ordered Sn0.25Si0.75 [P-4m2, #115] by revTPSS (remark: doubtful: the gap is so narrow that the bands may be crossed or inverted) -> computed energy gap 0.13 eV
ZrHf3CN3 [R3m, #160], +0.5% uniaxial strain along [0001] by DFT-LDA -> mean atomic volume 11.6 Å3/atom
ScN [Fm-3m, #225], at 9 GPa by revPBE -> mean atomic volume 11.2 Å3/atom; vs measured: ScN (Fm-3m) at ambient pressure: volume = 10.94 Å³/atom (diffraction)
Heusler Co2FeGe [Fm-3m, #225] by GGA-PBEsol -> E_form -0.19 eV atom⁻¹; vs measured: formation enthalpy = -46 kJ/mol (give or take 0.022, at 298 K, by direct synthesis calorimetry)
AlLuSc2O6 [P-6m2, #187], at 6 GPa by GGA-PBEsol -> mh* (harmonic average over directions) 1.265 m₀
Ge2Si [C2/m, #12], +0.5% biaxial strain in the (010) plane by GGA-PBEsol -> maximum first-shell Si–neighbour separation r_max 2.421 Å, lattice strain Δd/d0 of the (010) planes -0.237 %
ordered Ba1.5Sr0.5ZrO4 [Amm2, #38], +3% uniaxial strain along [001], other dimensions held by SevenNet-l3i5 (machine-learned potential) -> energy difference ΔE with respect to the unstrained lattice 8.226 meV atom⁻¹, σ_uniaxial (tensile > 0) 4.766 GPa
BaSrTi2O6 [Pm] by GGA-PBE -> mean atomic volume 12.9 Å3/atom
ordered Mg0.25Zn0.75O [Cc, #9], -3% biaxial strain in the (001) plane by DFT-LDA -> mh* (harmonic average over directions) 0.710 m₀, energy difference ΔE with respect to the unstrained lattice 9.541 meV atom⁻¹, mean in-plane stress σ∥ (positive = tensile) -4.333 GPa
SnAuInLi [F-43m, #216] by DFT-LDA -> mean atomic volume 19.4 Å3/atom
Mn2LaGe2 [I4/mmm, #139] by rSCAN -> electronic density of states near the Fermi level (within about 0.2 eV) 0.769 states/eV per atom, spin polarization P close to the Fermi level -9.43 %, max. atomic spin moment ms 3.319 Bohr magnetons; vs measured: ordered moment = 3 μB (for Mn, 2 K, neutron diffraction)
Zr2SiN4 [I-42d, #122] by PET-MAD-S 1.6 (machine-learned potential) (remark: without LO-TO splitting) -> maximum zone-center phonon frequency (no LO-TO splitting) 839 cm^-1
Cu3MgO4 [P-43m, #215], at 4 GPa by DFT-LDA -> net magnetization 0.00 Bohr magnetons per atom
CdCN2 [R-3m, #166] by r²SCAN -> mean atomic volume 13.3 Å3/atom; vs measured: volume = 13.10 Å³/atom (diffraction)
TlScGe [F-43m, #216] by vdW-DF-cx -> electronic density of states near the Fermi level (within about 0.2 eV) 0.900 states/eV per atom, average band velocity magnitude at EF 4.193 10⁵ m/s
monoclinic WP2, +1% biaxial strain in the (010) plane, other dimensions held by SevenNet-0 (machine-learned potential) -> energy difference ΔE with respect to the unstrained lattice 3.903 meV atom⁻¹, mean in-plane stress σ∥ (positive = tensile) 4.145 GPa
Ga2InSbN4 [P-42m, #111] by DFT-LDA -> electronic density of states near the Fermi level (within about 0.2 eV) 0.225 states/eV per atom, stiffness matrix element C11 187.3 GPa, stiffness matrix element C12 116.5 GPa, stiffness matrix element C13 121.3 GPa, stiffness matrix element C33 216.1 GPa, stiffness matrix element C44 -174.0 GPa
In2BiLaO6 [P-3m1, #164] by GGA-PBEsol -> mean atomic volume 15.3 Å3/atom
ordered Mg0.5Cd0.5Se0.75Te0.25 [P3m1, #156] by DFT-LDA -> computed direct band gap 0.667 eV
wurtzite CdS [P63mc, #186], +1% uniaxial strain along [11-20] by GGA-PBEsol (remark: doubtful) -> ε(0) 9.6; vs measured: unstrained CdS (hexagonal, P63mc): static permittivity = 8.9 (single crystal)
ordered MnZr0.5Ti0.5O3 [R3, #146], +3.6% biaxial strain in the (0001) plane by RPBE (remark: not the ground state) -> net magnetization 1.00 Bohr magnetons per atom
ZnSn2CuO4 [P4mm, #99], at 2 GPa by r²SCAN+rVV10 -> cell parameter a 3.785 Å, lattice parameter c 7.571 Å, theoretical density 6.590 g/cm3, mean nearest-neighbor separation 2.024 Å, distance from oxygen to the closest atom in its first coordination shell 1.923 Å, maximum first-shell O–neighbour separation r_max 2.174 Å
Co5Fe3 [Pmm2, #25], +1.5% uniaxial strain along [001] by r²SCAN -> electronic density of states near the Fermi level (within about 0.2 eV) 0.602 states/eV per atom, spin polarization P close to the Fermi level -56.58 %, max. atomic spin moment ms 3.024 Bohr magnetons
TaKO3 [Pm-3m, #221], -2.4% biaxial strain in the (001) plane by PET-OMat-S (machine-learned potential) -> energy difference ΔE with respect to the unstrained lattice 23.24 meV atom⁻¹, mean in-plane stress σ∥ (positive = tensile) -12.63 GPa